PbSi₅ [#156]
functional: PBEsol
volume: 22.7 Å³/atom

AsSbSeTe₂, free-standing 2D crystal, fixed ScSbSeTe₂ cell
functional: PBE
mean distance to the nearest neighbour: 2.893 Å
height between the outermost atoms: 6.971 Å
mean distance from the As site to its 3 nearest neighbours: 2.720 Å

TiTa₇Al₂C₆ [#156], -1% equibiaxial strain in (0001)
functional: PET-OMAD-S (machine-learned potential)
volume: 12.4 Å³/atom

SrCaSnZrO6 [F-43m]
functional: PBE
calculated smallest direct gap: 3.929 eV

TiPt3Se4Te4 [P3m1]
functional: r2SCAN
density of states within about 0.4 eV of the Fermi level: 0.305 states/eV per atom

Au₃InBi [#10]
functional: PBE
volume: 24.0 Å³/atom

Zr₃Te₂S [#155], +1.6% equibiaxial strain in (0001)
functional: r2SCAN
volume: 22.7 Å³/atom

Mg₄Sb₂O [#139]
functional: LAK
remark: doubtful: it includes the strain energy of another functional's geometry
formation energy: -0.99 eV/atom

WSe3 [P6/mmm]
functional: PBEsol
density of states within about 0.4 eV of the Fermi level: 0.723 states/eV per atom

antiperovskite Fe₃RhN, +0.5% equibiaxial strain in (001)
functional: PBE
volume: 11.5 Å³/atom

ZnSiN₂ [#166]
functional: vdW-DF2
hole mass (harmonic mean over directions): 0.699 m_e
shear modulus (Hill average): 58.12 GPa
Young's modulus (Hill average): 157.7 GPa
elastic constant C11: 467.8 GPa
elastic constant C12: 111.1 GPa

Li₂AuAgZn₂ [#187]
functional: RPBE
density of states within about 0.2 eV of the Fermi level: 0.326 states/eV per atom

IrCo [#166], -1.6% equibiaxial strain in (11-20)
functional: PBEsol
volume: 12.2 Å³/atom

Nb₂CN [#25], +2% equibiaxial strain in (100)
functional: SevenNet-l3i5 (machine-learned potential)
remark: without LO-TO splitting
highest zone-center phonon: 573 cm-1

Ca₂ZnN₂ [#139], +1.6% equibiaxial strain in (001)
functional: GLLB-SC
calculated band gap: 2.42 eV
measured: unstrained Ca2ZnN2 (crystalline Ca2ZnN2, I4/mmm): band gap = 1.6 eV (powder)

HfZrN2Br2, sheet, +6% uniaxial strain in its plane, at right angles to a shortest lattice vector
functional: HSE06
ionization potential: 6.94 eV

zinc blende CoN, -3.6% strain along the [111] axis, no transverse cell relaxation
functional: PBE
remark: without LO-TO splitting
highest zone-center phonon: 663 cm-1

SrSc₂PbO₆ [#155]
functional: MACE-MPA-0 (machine-learned potential)
volume: 13.6 Å³/atom

Na2MnCl4 [Pbam], spins ferromagnetic
functional: RPBE
magnetic moment: 0.71 μB/atom

ZrSe₂ [#225]
functional: r2SCAN
remark: doubtful
density of states within about 0.2 eV of the Fermi level: 0.271 states/eV per atom

Ca₂NH [#164]
functional: HSE06
calculated smallest direct gap: 2.770 eV

ordered Ga₀.₅Al₀.₅ [#166], -3% equibiaxial strain in (0001)
functional: rSCAN
remark: doubtful: the k-mesh, or the interpolation on it, may be too coarse
energy relative to the unstrained cell: 1.532 meV/atom
mean in-plane stress, positive in tension: -0.425 GPa

ordered Ge₀.₇₅Si₀.₂₅ [#115], [100]–[001] shear strain: +3%
functional: PET-OMat-S (machine-learned potential)
lowest optical phonon at the zone centre (negative if imaginary): 86.63 cm⁻¹

Rb2GeSe3 [C2/m]
functional: PBE0@PBE
calculated band gap: 3.13 eV